Computed values

Ni4MgP2 in R-3m by DFT (r2SCAN) => interband contribution to ε2 at 3 eV 8.9, interband contribution to ε2 at 5 eV 6.2
EuRbSb in P4/nmm by r2SCAN+rVV10 => total magnetic moment per atom 2.33 Bohr magnetons per atom
Sb2S3 in R-3m by r2SCAN+rVV10 => modulus of rigidity 22.4 GPa, elastic modulus 56.0 GPa, ν 0.25, calculated density 4.63 g/cm3, inverse volume compressibility 32.1 GPa, elastic anisotropy index Aᵁ 1.7; vs measured: Sb2S3 (Pnma): bulk modulus = 26.9 GPa (pressure-volume equation of state); Sb2S3 (black, Pnma): density = 4.6 g/cm³ (298 K)
Rh2NiTi in P4/mmm by DFT (r2SCAN) => formation energy per atom -0.61 eV per atom
BiMgBa2Sb in Cmc21 by r2SCAN+rVV10 shifted to the HSE06 gap => RI at 589 nm (along a) 3.97, index of refraction for b-polarized light (589 nm) 4.08, index of refraction for c-polarized light (589 nm) 4.22
FeBiBa2O5 in Cmc21 by r2SCAN+U => electron effective mass m* 19.00 m_e
ZrMnCs2Se4 in Fddd by r2SCAN+rVV10 => first-neighbor distance r(Zr–Se) 2.53 angstrom, first-neighbor distance r(Mn–Se) 2.54 angstrom, first-neighbor distance r(Cs–Se) 3.80 angstrom
Ag2BrClF in C2/m by hybrid DFT (HSE06) => calculated energy band gap 0.00 eV